Simulation summary

Cd₅Se₄Te (100) (I4̄), 14.6 Å thin film
functional: HSE06 hybrid DFT
computed energy gap: 1.50 eV
lab value: CdSe0.8Te0.2 (alloy, P63mc): band gap 1.56 eV (film, optical absorption)

RbTl₂TaSe₄ (I4̄2m)
functional: HLE16
computed energy gap: 2.56 eV